First-principles data

DFT-HSE06 run on Hg4MgS4Te in Imm2, No. 44 finished: theoretical direct band gap = 0.360 eV
LC-ωPBE run on strontium zinc oxide (SrZnO2) in R-3m, No. 166, (0001) plane strained biaxially by -2.4% finished: theoretical direct band gap = 9.947 eV; vs observed: SrZnO2 (Pnma): band gap = 3.95 eV (nanostructure, optical absorption edge)
DFT-HSE06 run on CaMg2Ga2N4 in Cm, No. 8 finished: theoretical direct band gap = 2.864 eV
sX-LDA run on SnPbSi2O8 in Cmmm, No. 65, at the lattice parameters of SnGeSi2O8 finished: theoretical direct band gap = 4.054 eV
TASK run on LiRhS2 in P-3m1, No. 164, [0001], [1-100] shear strain component = +4.5% finished: theoretical direct band gap = 1.448 eV
HSE06+D3(BJ) run on YCdNS in R-3m, No. 166 finished: theoretical direct band gap = 1.471 eV, direction-averaged hole mass mh (harmonic mean) = 1.377 mₑ
HSE06+D3(BJ) run on SnCl3Br in Pmn21 finished: theoretical direct band gap = 4.354 eV
WC run on Rb2AuH5 in I4mm, No. 107, (001) plane strained biaxially by +2.4% finished: theoretical direct band gap = 1.918 eV
evGW0@r²SCAN run on Ba2MgSe2Cl2 in I4/mmm, No. 139, at the lattice parameters of Ba2MgS2Cl2 finished: theoretical direct band gap = 3.938 eV
DD-r²SCANH run on antifluorite rubidium telluride in Fm-3m, No. 225 finished: theoretical direct band gap = 3.838 eV
rVV10 run on LaH2Br in R-3m, No. 166, pressure: 3 GPa finished: theoretical direct band gap = 2.884 eV
HISS run on CsRbSrS2O8 in R3m finished: theoretical direct band gap = 8.592 eV
rev-vdW-DF2 run on As2S2Se in R-3m, No. 166, at the lattice parameters of Sb2S2Se finished: theoretical direct band gap = 0.396 eV
DFT-HSE06 run on SnSi2 in P3m1 finished: theoretical direct band gap = 0.713 eV
DFT (LDA) run on β-Si3N4 in P63/m finished: theoretical direct band gap = 4.383 eV; vs observed: Si3N4 (c (cubic), Fd-3m): band gap = 4.8 eV
DFT-HSE06 run on CaCd2Zn2Te5 in Imm2, No. 44 finished: theoretical direct band gap = 1.930 eV
CAM-B3LYP+SOC run on InGa3Se4Te2 in Cm, No. 8 finished: theoretical direct band gap = 3.920 eV
GW (G0W0 from PBEsol) run on ZnAl2Se4 in P-42m finished: theoretical direct band gap = 3.270 eV; vs observed: ZnAl2Se4 (I-4): band gap = 3.52 eV (13 K, optical energy gap)
DFT-PBEsol run on LiSrP in R-3m, No. 166 finished: theoretical direct band gap = 1.346 eV
GFN1-xTB (tight binding) run on zirconium trisulfide (ZrS3) in P21/m, No. 11, uniaxial [100] strain of +1.5% (remark: doubtful: it relaxed to a cell whose proportions differ from the given one's by over 8%) finished: theoretical direct band gap = 1.158 eV; vs observed: unstrained ZrS3 (ZrSe3 type, P21/m): smallest direct gap = 2.57 eV (single crystal, E perpendicular to b, optical absorption)
DFT-HSE06 run on hexagonal magnesium boron nitride, (0001) plane strained biaxially by +1.5% finished: theoretical direct band gap = 2.415 eV, E_strained − E_unstrained = 3.761 meV atom⁻¹, mean in-plane normal stress in the tension-positive convention = 3.150 GPa
DD-r²SCANH+SOC run on cadmium sulfide (CdS) in P42/mnm, No. 136, uniaxial [110] strain of -1.2% finished: theoretical direct band gap = 2.841 eV; vs observed: unstrained CdS (P63mc): band gap = 2.4 eV (295 K)
DD-RSH-CAM run on WMoO4 in R3m finished: theoretical direct band gap = 2.212 eV
DD-RSH-CAM run on MgAl2TiO6 in R3, No. 146, uniaxial [0001] strain of -1.2% finished: theoretical direct band gap = 7.291 eV